HSE06+D3 run on C7H7NO2S4 [P2_1/c, monoclinic], at a pressure of 1 GPa finished: calculated energy band gap = 2.15 eV
DFT-r2SCAN run on AmOCl [P4/nmm, tetragonal], uniaxial [110] strain of +0.75% finished: highest spin moment of any atom = 6.009 μB
DFT-r2SCAN run on orthorhombic CaVO3 [Pnma, orthorhombic], at a pressure of 2 GPa finished: unit-cell parameter a = 5.340 angstrom, cell length b = 7.499 angstrom, lattice constant c = 5.298 angstrom, mass density = 4.352 g/cm3, mean nearest-neighbour distance = 1.999 angstrom, minimum first-shell distance around Ca = 2.358 angstrom; vs observed: CaVO3 (orthorhombic GdFeO3-type perovskite, Pnma): b = 7.543 Å (four-axes X-ray diffraction, on the paper's own axes); CaVO3 (perovskite type, Pnma) at ambient pressure: density 4.291 g/cm³ (X-ray cell volume)
DFT-HSE06 run on ZrHf4Co [P4/mmm, tetragonal], uniaxial [001] strain of +1.2% finished: density of states within about 0.2 eV of the Fermi energy = 0.788 states/eV per atom